| crystal | space group | system | functional | remark | result | observed |
|---|---|---|---|---|---|---|
| BaAl2TiO6 | R32 | - | GGA-PBE | doubtful: it includes the strain energy of another functional's geometry | energy of formation -2.75 eV per atom | - |
| monoclinic TiSe2O6 | P21/c | - | HSE03 | - | calculated smallest direct gap 3.803 eV | - |
| GeBiSbTe4 | P2 | - | r2SCAN meta-GGA | doubtful: it includes the strain energy of another functional's geometry | energy of formation -0.05 eV per atom | - |
| trigonal B2CS | P3m1 | - | DFT-LDA | doubtful: it relaxed to a cell whose proportions differ from the given one's by over 8% | bulk modulus 174 GPa | - |
| Mo3Nb2Cr3N8 | Pm | - | GGA-PBEsol | not the ground state | energy of formation -0.64 eV per atom | - |
| corundum (Al2O3) | - | under an applied pressure of 5 GPa | GGA-PBEsol | - | lowest optical phonon at the zone centre (negative if imaginary) 310.7 cm⁻¹; mean electronic relative permittivity 3.243 | Al2O3 (R-3c) at ambient pressure: electronic permittivity 3.1 (single crystal, 300 K) |
| SrAl2ZrO6 | I-42m | - | DFT-LDA | - | volume 9.8 Å³ per atom | - |
| hexagonal HgS | P63/mmc | - | GGA-PBEsol | - | energy of formation 0.03 eV per atom | HgS (phase not stated): formation enthalpy -58.2 kJ/mol, or -0.302 eV/atom (298 K) |
| CoIr2 | P-3m1 | - | SevenNet-0 (machine-learned potential) | - | volume 13.3 Å³ per atom | - |
| WSSe | - | sheet, +0.5% biaxial strain in its plane | HSE06@PBE | - | ionization potential 5.55 eV | - |
| LuCeSn6 | P4/mmm | - | GGA-PBEsol | - | density of states within about 0.2 eV of the Fermi level 1.048 states/eV per atom; spin polarisation near the Fermi level 30.36 %; largest spin moment on one atom 0.474 μB | - |
| ilmenite-type SnZnO3 | - | (0001) in-plane biaxial strain of +1.5%, no out-of-plane cell relaxation | GGA-PBEsol | - | mean distance to the nearest neighbour 2.053 Å; shortest distance from Sn to its first shell of neighbours 2.070 Å; longest distance from Sn to its first shell of neighbours 2.140 Å | - |
| monoclinic Al2GaN3 | Cm | (001) biaxial strain, ε = -1% | GGA-PBE | - | volume 10.9 Å³ per atom | - |
| rhombohedral Hf3Si3N8 | R3 | - | GGA-PBEsol | - | hole mass (harmonic mean over directions) 1.510 m_e; shear modulus (Hill average) 76.29 GPa; Young's modulus (Hill average) 197.6 GPa; elastic constant C11 253.2 GPa; elastic constant C12 116.2 GPa | - |
| trigonal GeHf3C3Sn | P3m1 | under an applied pressure of 6 GPa | GGA-PBEsol | - | density of states within about 0.2 eV of the Fermi level 0.137 states/eV per atom | - |
| trigonal HgSiNP | P3m1 | - | GGA-PBE | - | elastic constant C44 31.66 GPa; Poisson's ratio (Hill average) 0.290; longitudinal speed of sound in a polycrystal 4.745 km/s; transverse speed of sound in a polycrystal 2.582 km/s; elastic Debye temperature 328.7 K | - |
| Pd2Ni2GeSi3 | Pm | - | AM05 | - | density of states within about 0.2 eV of the Fermi level 0.302 states/eV per atom | - |
| rhombohedral ZrHf4C5 | R-3m | (0001) biaxial strain, ε = -2% | GGA-PBE | - | density of states within about 0.2 eV of the Fermi level 0.142 states/eV per atom; energy relative to the unstrained cell 17.29 meV/atom; mean in-plane stress, positive in tension -11.14 GPa | - |
| tetragonal HfSi3C4 | P-4m2 | - | DFT-LDA | doubtful: it includes the strain energy of another functional's geometry | energy of formation -0.12 eV per atom | - |
| tetragonal FeCuLiF4 | P4122 | - | PBE+U | - | net moment 0.57 μB per atom | - |
| hexagonal BN | P-6m2 | (0001) biaxial strain, ε = +3% | r²SCAN+rVV10 | - | volume 9.3 Å³ per atom | unstrained BN (F-43m): volume 5.91 Å³/atom (diffraction) |
| trigonal In2YLaO6 | P3m1 | under an applied pressure of 3 GPa | r2SCAN meta-GGA | - | mean electron mass 0.36 electron masses | - |
| trigonal Co9NbTa2 | P-3m1 | under an applied pressure of 10 GPa | SevenNet-0 (machine-learned potential) | - | volume 11.6 Å³ per atom | - |
| InTe | - | two-dimensional structure, constrained to the InSe lattice | PBE+D3(BJ)+SOC | - | ionization potential 4.48 eV | - |